Calculated properties

According to SevenNet-l3i5 (machine-learned potential), BaCu<sub>3</sub>O<sub>4</sub> (space group Cmmm, no. 65) ([100]–[001] shear strain: +3.6%) has an elastic strain energy of 1.241 meV atom⁻¹ and a shear component of the stress tensor of 0.708 GPa.
At the GGA-PBEsol level, MgN<sub>2</sub> (space group I4/mmm, no. 139) shows a near-Fermi-level density of states (DOS, window half-width ≈ 0.2 eV) of 0.509 states/eV per atom and an average Fermi velocity of 4.273 10⁵ m/s.
According to GGA-PBE, cubic fluorite SnO<sub>2</sub> has a crystallographic density D<sub>x</sub> of 7.352 g/cm3, an avg. NN distance r<sub>NN</sub> of 2.228 Å, a unit-cell parameter a of 5.144 Å and a ⟨d<sub>NN</sub>⟩ (Sn site, 8-fold coordination) of 2.228 Å. In the lab, SnO2 (tetragonal, P42/mnm) shows a density of 7 g/cm³.
According to SevenNet-l3i5 (machine-learned potential), CoCuAl2 (space group P4/mmm) (at 4 GPa) (remark: doubtful: it relaxed to a cell whose proportions differ from the given one's by over 8%) has a softest optical mode frequency at q = 0 (negative if unstable) of 131.8 cm^-1.
At the GGA-PBE level, InGaMgO4 (space group R3m) (+1% uniaxial strain along [0001]) (remark: doubtful) shows a reciprocal of the direction-averaged inverse hole effective mass of 2.904 mₑ.
At the GGA-PBEsol level, Ba<sub>8</sub>Sb<sub>4</sub>OH<sub>2</sub> (space group I4/mmm, no. 139) ((001)-plane biaxial strain: -2.4%) shows a volume of 32.3 Å3/atom.
According to GGA-PBEsol, MgPb<sub>3</sub> (space group Pm-3m, no. 221) (lattice parameters set to MgIn<sub>3</sub> values) has an avg. NN distance r<sub>NN</sub> of 3.232 Å and a ⟨d<sub>NN</sub>⟩ (Pb site, 12-fold coordination) of 3.232 Å.
At the r²SCAN level, ZrGeO<sub>4</sub> (space group I-4m2, no. 119) shows an incompressibility of 189 GPa. When ZrGeO4 (I41/a) is measured, the bulk modulus is 238 GPa (high-pressure angle-dispersive powder X-ray diffraction).
According to PBE0, zinc-blende AlP (space group F-43m) has a theoretical direct band gap of 4.949 eV. Experimentally, it has a smallest direct gap of 3.62 eV (zincblende, 298 K).
At the PBE+D3(BJ) level, V2Sn3S8Se2 (space group P3m1) shows a unit-cell parameter a of 3.557 Å, a length of lattice vector c of 28.36 Å, a crystallographic density D<sub>x</sub> of 4.661 g/cm3, an avg. NN distance r<sub>NN</sub> of 2.517 Å, a minimum first-shell distance around Sn of 2.550 Å and a first-shell Sn bond distance (max.) of 2.664 Å.
According to GGA-PBEsol, NaHF<sub>2</sub> (space group R-3m, no. 166) has a unit-cell parameter a of 3.488 Å, a length of lattice vector c of 13.78 Å, a crystallographic density D<sub>x</sub> of 2.127 g/cm3, an avg. NN distance r<sub>NN</sub> of 1.438 Å, a minimum first-shell distance around Na of 2.320 Å and a first-shell Na bond distance (max.) of 2.320 Å. As measured, it has a = 3.5 Å (F5_1 type) and a density of 2.14 g/cm³.
At the GGA-PBEsol level, Zn<sub>3</sub>SSe<sub>2</sub> (space group P-3m1, no. 164) (remark: doubtful) shows a near-Fermi-level density of states (DOS, window half-width ≈ 0.2 eV) of 0.293 states/eV per atom.
According to GGA-PBE, HfSiO<sub>4</sub> (space group Cmmm, no. 65) ((001)-plane biaxial strain: -3%) has an elastic strain energy of 28.30 meV atom⁻¹ and a mean biaxial stress (tension positive) of -14.85 GPa.
At the PBE0@PBE level, W<sub>3</sub>MoO<sub>12</sub> (space group P4, no. 75) (-3% equibiaxial strain in (100), other strain components zero) shows a theoretical bandgap energy of 3.08 eV.
According to PET-OMAD-S (machine-learned potential), Al4PAs2Sb (space group Pm) (-1.5% biaxial strain in the (010) plane) has an elastic strain energy of 4.230 meV atom⁻¹ and a mean biaxial stress (tension positive) of -1.888 GPa.
At the r2SCAN+D3(BJ)-ATM level, WReS<sub>3</sub>Se (space group P3m1, no. 156) shows a near-Fermi-level density of states (DOS, window half-width ≈ 0.4 eV) of 0.378 states/eV per atom, a spin polarization ratio near the Fermi energy of 29.89 % and a highest spin moment of any atom of 0.497 Bohr magnetons.
According to PBE+D3(BJ), AuInF<sub>4</sub> (space group Cmmm, no. 65) has a crystallographic density D<sub>x</sub> of 6.167 g/cm3, an avg. NN distance r<sub>NN</sub> of 2.154 Å, a unit-cell parameter a of 7.679 Å, a lattice constant b of 8.126 Å, a length of lattice vector c of 3.347 Å and a ⟨d<sub>NN</sub>⟩ (In site, 6-fold coordination) of 2.120 Å.
At the GGA-PBE level, HfTi<sub>2</sub>V<sub>2</sub>N<sub>5</sub> (space group R3m, no. 160) (+1.6% equibiaxial strain in (0001), other strain components zero) shows a near-Fermi-level density of states (DOS, window half-width ≈ 0.2 eV) of 0.651 states/eV per atom, an elastic strain energy of 9.132 meV atom⁻¹ and a mean biaxial stress (tension positive) of 9.122 GPa.
According to r²SCAN, SrFe<sub>3</sub>O<sub>4</sub> (space group R-3c, no. 167) has a magnetization M of 0.00 μB/atom.
According to MACE-MPA-0 (machine-learned potential), Zr<sub>4</sub>O<sub>7</sub>S (space group Pmm2, no. 25) has a softest optical mode frequency at q = 0 (negative if unstable) of -115.6 cm^-1.
According to GGA-PBEsol, In<sub>6</sub>As<sub>5</sub>N (space group P31m, no. 157) has a volume of 25.6 Å3/atom.
At the GGA-PBE level, Ni<sub>6</sub>GaBi (space group Pmm2, no. 25) shows a ΔH<sub>f</sub> of -0.05 eV atom⁻¹.
At the GGA-PBE level, SbSe (space group P6<sub>3</sub>/mmc, no. 194) shows a theoretical bandgap energy of 0.00 eV.
According to GGA-PBEsol, Ga<sub>8</sub>PAs<sub>6</sub>Sb (space group Pmm2, no. 25) ((001)-plane biaxial strain: +2%) has a unit-cell parameter a of 8.219 Å, a lattice constant b of 8.222 Å, a length of lattice vector c of 5.565 Å, a crystallographic density D<sub>x</sub> of 5.123 g/cm3, an avg. NN distance r<sub>NN</sub> of 2.454 Å and a minimum first-shell distance around Ga of 2.385 Å.